First-principles data

ZrHf3Si2Ge2 (Pm) | DFT-PBEsol | calculated band gap 0.00 eV
NbTi2VSi4 (Pmmm) | DFT-r2SCAN (remark: doubtful: it includes the strain energy of another functional's geometry) | formation energy -0.43 eV/atom
TiWN (P4/nmm) | DFT-r2SCAN | volume 11.9 Å³/atom
Li2VNbO6 (R-3) | TPSS (remark: doubtful: it includes the strain energy of another functional's geometry) | formation energy -2.39 eV/atom
WC-type NbN (P-6m2), -4.5% biaxial strain in the (0001) plane | DFT-PBE | volume 10.1 Å³/atom; vs experimental value: unstrained NbN (P-6m2): volume 10.44 Å³/atom (diffraction)
vacancy-ordered double perovskite Cs2PtI6, -2.4% biaxial strain in the (001) plane | HSE06@PBE | calculated smallest direct gap 1.102 eV; vs experimental value: unstrained Cs2PtI6 (Fm-3m): optical gap 1.3 eV (powder, UV-vis-NIR with integrating sphere)
CuAu-I GaAlAs2, +2% biaxial strain in the (001) plane | DFT (LDA) | energy relative to the unstrained cell 6.295 meV/atom | mean in-plane stress, positive in tension 2.211 GPa
Sr3Ca3Au2ZnHg (Amm2) | DFT (LDA) | density of states within about 0.2 eV of the Fermi level 0.555 states/eV per atom
ReMoS4 (P-6m2) | DFT (LDA) (remark: doubtful: it includes the strain energy of another functional's geometry) | formation energy -0.78 eV/atom
La2AlLuO6 (Pm) | r²SCANh | calculated band gap 4.54 eV
Pb3S2Se (Cmmm) | DFT-PBE | mean electron effective mass 0.16 m_e
RuTiCN (P3m1) | DFT-PBE | density of states within about 0.2 eV of the Fermi level 0.566 states/eV per atom
Mg5HgTe6 (P3m1) | DFT (LDA) | density 4.650 g/cm³ | mean distance to the nearest neighbour 2.757 Å | lattice constant a 4.514 Å | mean distance from the Mg site to its 4 nearest neighbours 2.757 Å
Cd2ZnTe3 (Cm), +1% uniaxial strain along [001], other dimensions held | BLYP+D3 | hole mass (harmonic mean over directions) 0.139 m_e | energy relative to the unstrained cell 0.633 meV/atom | uniaxial stress, positive in tension 0.583 GPa
Si-III | DFT-PBEsol | lowest optical phonon at the zone centre (negative if imaginary) 149.1 cm⁻¹
ZrWTe4 (Pc) | PET-MAD-S 1.6 (machine-learned potential) | bulk modulus 72 GPa